Calculations on beta-molybdenum monoboride in Cmcm, orthorhombic with r²SCAN yield a compression modulus of 324 GPa. As measured, MoB (I41/amd) has a bulk modulus of 311 GPa (powder, angle-dispersive X-ray diffraction in a diamond anvil cell).
Calculations on Ti₃S in Cmcm, orthorhombic (non-spin-polarized) with r²SCAN yield a theoretical density of 4.86 g/cm3, an E_coh of 5.17 eV per atom and a density of states at the Fermi level of 0.639 per eV per atom.